Pb4Bi2O [I4/mmm] by BLYP → density of states within about 0.2 eV of the Fermi level 0.260 states/eV per atom
TiZr₃N₄ [Pmm2] by r²SCAN+D3(BJ)-ATM → volume 11.4 Å³ per atom
In₃AlSe₄ [Pm-3m] by SOGGA → volume 23.1 Å³ per atom
rock-salt SrO, (110) in-plane biaxial strain of +1.2% by mTASK → calculated band gap 5.41 eV; vs lab value: unstrained SrO (Fm-3m): band gap = 5.8 eV
AuNiCa₂N [P4/mmm] by BLYP (remark: doubtful: the average over energy may be far from the value at the Fermi level itself, and can even change the other way) → density of states within about 0.2 eV of the Fermi level 0.519 states/eV per atom
YLuF2Cl4 [C2] by GGA-PBEsol → volume 19.6 Å³ per atom
Al₄GaN₅ [I4/m] by AK13 → hole mass (harmonic mean over directions) 0.629 m_e
TiTa₅C₃ [P3m1] by MACE-MPA-0 (machine-learned potential) → elastic constant C44 75.71 GPa, Poisson's ratio (Hill average) 0.317, longitudinal speed of sound in a polycrystal 5.496 km/s, transverse speed of sound in a polycrystal 2.844 km/s, elastic Debye temperature 396.4 K
Sc₂Y₂Si₂N [I4/mmm] by r2SCAN meta-GGA → resistivity from phonons at 300 K (in the basal plane) 94.61 μΩ cm, resistivity from phonons at 300 K (along c) 148.7 μΩ cm, electron-phonon coupling constant λ 0.577, electrons' mean free path at 300 K 2.125 nm
Fe₂Nb₅Ta [I4/mmm] by DFT-LDA → density of states within about 0.2 eV of the Fermi level 0.831 states/eV per atom, spin polarisation near the Fermi level 4.11 %, largest spin moment on one atom 0.567 μB
9R-BaRuO3 [R-3m], +1.8% shear strain between [1-100] and [11-20] by GGA-PBEsol (remark: without LO-TO splitting) → highest zone-center phonon 685 cm⁻¹; vs lab value: unstrained BaRuO3 (9-layer polytype, R-3m): highest zone-centre phonon = 625 cm⁻¹ (single crystal, 300 K, Raman scattering)
Ta₂Mg₃CaN₆ [P1] by PET-OMat-S (machine-learned potential) → lowest optical phonon at the zone centre (negative if imaginary) 129.1 cm⁻¹
Cu₃YAs₂ [P-3m1] by r2SCAN meta-GGA → formation energy -0.57 eV per atom
Si [Ia-3], at 2 GPa by modified Tersoff (force field) → volume 17.8 Å³ per atom; vs lab value: Si (Ia-3) at ambient pressure: volume = 18.26 Å³/atom (diffraction)
BaMgRh2N2 [P4/mmm] by PET-OMAD-S (machine-learned potential) → bulk modulus 106 GPa
NiPtW [I4mm] by GGA-PBEsol → formation energy -0.17 eV per atom
Zn₂Cd₂Mg₂SO₅ [C2] by GGA-PBEsol → hole mass (harmonic mean over directions) 0.468 m_e, shear modulus (Hill average) 27.68 GPa, Young's modulus (Hill average) 76.46 GPa, Poisson's ratio (Hill average) 0.381, longitudinal speed of sound in a polycrystal 5.396 km/s
AuBa₂O₂F [R-3m] by HSE06 hybrid DFT (remark: doubtful) → hole mass (harmonic mean over directions) 4.152 m_e
ZnPb₂HgTe₄ [C2/m], lattice fixed to that of HgSn₂ZnTe₄ by r2SCAN meta-GGA → lowest optical phonon at the zone centre (negative if imaginary) 27.67 cm⁻¹
CsClF₆ [R-3m], uniaxially strained by +1% along [11-20] by DFT-LDA → energy relative to the unstrained cell 0.072 meV/atom, uniaxial stress, positive in tension 0.192 GPa
LiInS2 [P3m1] by r²SCAN0 → calculated smallest direct gap 4.555 eV; vs lab value: LiInS2 (orthorhombic, Pna21): band gap = 3.57 eV (direct)
MgNb2O6 [C2/m] by HLE17 (remark: doubtful) → electron effective mass 1.73 electron masses
HfBa₂S₄ [I4/mmm], (001) in-plane biaxial strain of -1.5% by r2SCAN meta-GGA (remark: doubtful) → static dielectric constant 27.1
SrCaCdAsSb [Cmc21], +2% uniaxial strain along [100] by GGA-PBEsol → energy relative to the unstrained cell 2.568 meV/atom, uniaxial stress, positive in tension 1.443 GPa
Hg₂LiNaI₆ [Cm] by PET-OMat-S (machine-learned potential) → shear modulus (Hill average) 4.37 GPa, Young's modulus (Hill average) 11.24 GPa, highest zone-centre vibration of the computed cell 188.6 cm⁻¹, energy of mixing from NaHgI3 and LiHgI3 in the C2/m structure 2.834 meV/atom, Poisson's ratio (Hill average) 0.287, longitudinal speed of sound in a polycrystal 1.726 km/s
Zn₂PdY₃ [P4/mmm] by r2SCAN meta-GGA → lattice constant a 3.546 Å, lattice constant c 10.57 Å, density 6.293 g/cm³, mean distance to the nearest neighbour 3.048 Å
Ga₂Tl₂Se₃Te [R3m] by r²SCAN+D3(BJ) → lowest optical phonon at the zone centre (negative if imaginary) 16.66 cm⁻¹
PtBa₄P [P2/m], (010) in-plane biaxial strain of -1% by r2SCAN meta-GGA → calculated band gap 0.00 eV
NiMoAlTi [Cmm2] by DFT-LDA → density of states within about 0.4 eV of the Fermi level 0.829 states/eV per atom
GaZn₃Ca [I4mm] by r2SCAN meta-GGA → density 5.446 g/cm³, mean distance to the nearest neighbour 2.642 Å, lattice constant a 4.184 Å, lattice constant c 10.66 Å, mean distance from the Ca site to its 16 nearest neighbours 3.297 Å
Li₂GeSe₂Te [Imm2], (001) in-plane biaxial strain of -1.5% by r2SCAN meta-GGA → energy relative to the unstrained cell 1.716 meV/atom, mean in-plane stress, positive in tension -0.719 GPa
orthorhombic MoB, (001) in-plane biaxial strain of +0.8% by GGA-PBEsol (remark: without LO-TO splitting) → highest zone-center phonon 710 cm⁻¹